Calculated properties

Within DFT (r2SCAN), Zn₄HgSTe₄ (R3m) (remark: doubtful: the gap is so narrow that the bands may be inverted) is found to have a directionally averaged hole effective mass (harmonic mean) of 0.184 m_0.
Within DFT (PBEsol), CuPt-ordered Ga₀.₅Al₀.₅As (R3m) is found to have a computed minimum direct band gap of 0.811 eV.
Within rev-vdW-DF2, LiCNS (R3m) is found to have a volume of 20 Å³ per atom.
Within DFT (PBEsol), SrZrO₃ (strontium zirconium oxide) (R3c) is found to have an enthalpy of formation of -3.4 eV atom⁻¹. As measured, SrZrO3 (Pnma) has a formation enthalpy of -1767.3 kJ/mol (298 K).
Within PET-OMAD-S (machine-learned potential), YSc2Rh3 (P4/mmm) is found to have a C44 of 48.37 GPa, a Poisson's ratio (Voigt–Reuss–Hill average) of 0.349, a longitudinal sound velocity vl (polycrystalline) of 4.869 km s⁻¹, a vt (polycrystal) of 2.347 km s⁻¹ and a Debye temperature from elastic constants of 304.5 K.
Within HSE06+D3, C2BrNO (P-1) is found to have a volume of 21 Å³ per atom.
LiNbO₂ (lithium niobite) (R3m) was studied in RPA@r2SCAN, where its enthalpy of formation equals -2.5 eV atom⁻¹.
VSe₂ (vanadium(IV) selenide) (P6₃mc) was studied in BEEF-vdW, where its volume equals 22 Å³ per atom.
Within DFT (r2SCAN), shcherbinaite (vanadia) ((100)-plane biaxial strain: +3%) (remark: without LO-TO splitting) is found to have a highest Γ-point phonon frequency of 1059 1/cm. When unstrained V2O5 (Pmmn) is measured, the highest zone-centre phonon is 992 cm⁻¹ (Raman spectroscopy).
Ti₃Sn (Pm3̄m) (uniaxial strain ∥ [111]: +0.5%) was studied in hybrid DFT (HSE06) (remark: doubtful), where its Fermi-surface average of vF equals 2.222 10⁵ m/s.
SrIrRh (Imma) was studied in MS-B86bl, where its volume equals 19 Å³ per atom.
Within r2SCAN+D4, Li6PO5Br (F-43m) is found to have an enthalpy of formation of -2.4 eV atom⁻¹.